DFT-PBEsol predicts that the (10-10) face of YPt2Al intermetallic [P6_3/mmc] (11.2 Å film) has a work function of 3.75 eV.
rev-vdW-DF2 gives a neutral S monovacancy (V_S) (site 2 of 5) in NbW3S5Se3 [P3m1] (36-atom cell) a density of states within about 0.4 eV of the Fermi level of 0.252 states/eV per atom.
DFT-r2SCAN predicts that LuVO4 (lutetium orthovanadate) [P2/c] has a calculated band gap of 2.10 eV. As measured, LuVO4 (I41/amd) has a band gap of 3.87 eV (luminescence excitation spectra).
DFT-r2SCAN predicts that Zr substituting for Y (site 2 of 2) in Y3SnTe2 [C2/m] (1 in 15) has a substitution energy of 1.71 eV.
HSE06+D3(BJ) gives an isolated sheet of HfSn2S4Se2 [C2/m] (1 layer) an electron affinity of 5.32 eV.
DFT-r2SCAN gives ordered SrIn1.5Ga0.5O4 [R-3m] a volume of 14.4 Å³ per atom.
DFT-PBEsol predicts that LiCdBO3 (lithium cadmium borate) [P-1] has a calculated band gap of 2.55 eV.
DFT-r2SCAN predicts that a Ga dopant on a Si site (Ga_Si) in yttrium cobalt silicide (Y3Co7Si2) [C2/m] (1 in 6) has a density of states within about 0.4 eV of the Fermi level of 0.717 states/eV per atom, a spin polarisation near the Fermi level of -33.48 %, a net spin moment of the cell of 20.41 μB and a largest spin moment on one atom of 1.832 μB.
DFT-PBEsol predicts that neutral antisite Ti on the Y sublattice (Ti_Y) in yttrium titanium germanide (YTiGe) [I4/mmm] (30-atom cell) has a density of states within about 0.4 eV of the Fermi level of 1.131 states/eV per atom, a spin polarisation near the Fermi level of -6.27 %, a net spin moment of the cell of 11.38 μB and a largest spin moment on one atom of 0.712 μB.
DFT-r2SCAN predicts that a slab model of the (100) surface of Rh4Ni5 intermetallic (about 8 Å thick ({110} on the underlying cubic axes), with Co for the outermost Ni) has a magnetic moment of 1.13 μB per atom.
r2SCAN+D3(BJ)-ATM predicts that a Cl dopant on an O site (Cl_O) (site 2 of 2) in yttrium vanadium oxide (Y3VO6) [R-3] (1 in 24) has a net spin moment of the cell of 9 μB and a largest spin moment on one atom of 2.187 μB.
r2SCAN+D3(BJ) predicts that the (010) face of IrAsTe [Pca2_1] (6.2 Å film) has an electron affinity of 4.34 eV.
DFT-HSE06 predicts that YbNi2P2 [Fmmm] has a calculated band gap of 0.00 eV.
DFT-HSE06 gives a neutral Ag monovacancy (V_Ag) (site 3 of 3) in Ca2Ag4ZnGa3 intermetallic [P-4m2] (30-atom cell) a density of states within about 0.4 eV of the Fermi level of 0.393 states/eV per atom.
DFT-PBEsol predicts that Mg6S4TeSe [P1] has an electron effective mass of 0.23 electron masses.
DFT-HSE06 predicts that a La dopant on a Ti site (La_Ti) in CsCl-type TiRu (25% La) has a density of states within about 0.4 eV of the Fermi level of 0.287 states/eV per atom.
HISS predicts that a sheet of MoReSe4 [Pmmn] (2 layers) has a density of states within about 0.2 eV of the Fermi level of 0.341 states/eV per atom.
vdW-DF2 gives an isolated sheet of ordered W0.4Mo0.6SSe [Cm] (1 layer) (remark: doubtful: it includes the strain energy of another functional's geometry) a formation energy of -0.58 eV per atom.
DFT-r2SCAN gives Te substituting for P (site 2 of 4) in Ga4NP2As [Cm] (1 in 12) a lattice constant a of 6.533 Å, a lattice constant b of 3.770 Å, a lattice constant c of 24.72 Å, a mean distance from the doped site to its 4 nearest neighbours of 2.632 Å and a change in volume per atom of 2.289 %.
HLE17 gives the (010) surface of SrAgBiSe3 [P21/m] (4.2 Å film) a calculated band gap of 2.17 eV.
DFT-r2SCAN predicts that the (101) face of Ir3Ga2Al intermetallic [P4/mmm] (8.6 Å film) has a mean distance to the nearest neighbour of 2.506 Å, a distance between the film's outermost nuclei of 7.444 Å and a shortest distance between two atoms of 2.453 Å.
DFT-PBEsol predicts that rubidium cadmium tin telluride (Rb2CdSnTe4) [I-42m] has a bulk modulus of 18 GPa.
DFT-PBEsol gives a Sc dopant on a Zr site (Sc_Zr) in C15 ZrMo2 [Fd-3m] (1 in 8) a density of states within about 0.4 eV of the Fermi level of 0.664 states/eV per atom.
r2SCAN+D3(BJ)-ATM predicts that indium selenide (In5Se6) [C2/m] has a density of states within about 0.4 eV of the Fermi level of 0.225 states/eV per atom.
DFT-HSE06 predicts that the (11-20) surface of CuFeSb [R3m] (4.1 Å film) has a magnetic moment of 1.17 μB per atom.
DFT-HSE06 gives a C dopant on an O site (C_O) (site 5 of 7) in barium titanium oxide (Ba2Ti13O22) [Cmce] (1 in 44) a substitution energy of 4.60 eV.
DFT-r2SCAN predicts that a Nb dopant on a Sc site (Nb_Sc) in Sc2PdCu2 intermetallic [P4/mbm] (1 in 12) has a substitution energy of 1.28 eV.
BEEF-vdW predicts that the (111) face of titanium aluminum carbide (Ti6Al2C) [Fm-3m] (14.1 Å film) (remark: doubtful) has a work function of 4.45 eV.
HSEsol gives NaAgC2 [P4/mmm] a shear modulus (Hill average) of 20.61 GPa, a Young's modulus (Hill average) of 53.07 GPa and a Poisson's ratio (Hill average) of 0.287.
TASK gives a S dopant on an O site (S_O) (next to 4 La) in lanthanum molybdenum oxide (La6MoO12) [R-3] (1 in 24) a calculated widest gap near the Fermi level of 2.965 eV and a calculated gap between filled and empty levels of 2.965 eV.
DFT-r2SCAN predicts that an Al dopant on a W site (Al_W) in WP2 (tungsten diphosphide) [Cmc2_1] (25% Al) has a density of states within about 0.4 eV of the Fermi level of 0.273 states/eV per atom.
EAM (force field) gives the (110) surface of Pt2NiAg [P4/mmm] (3.9 Å film) a surface energy of 2.14 J/m².